Simulation summary

When ordered MoVS$_{1.5}$Te$_{2.5}$ in P3m1 is calculated with HSE12, the maximum site-projected spin moment is 1.649 μ_B.
We ran rMS-RPBEl on a 2D sheet of orthorhombic CuGeO$_{3}$ (2 ML) (remark: not the ground state) and found that its maximum site-projected spin moment is 0.673 μ_B.
When spinel GeCu$_{2}$O$_{4}$ in I4$_{1}$/amd is calculated with r2SCAN, the maximum site-projected spin moment is 0.687 μ_B. In the lab, it shows an ordered moment of 0.89 μB (for Cu, 2 K, neutron powder diffraction).
When Mg2MnO3 in Immm is calculated with optPBE-vdW, the maximum site-projected spin moment is 4.341 μ_B.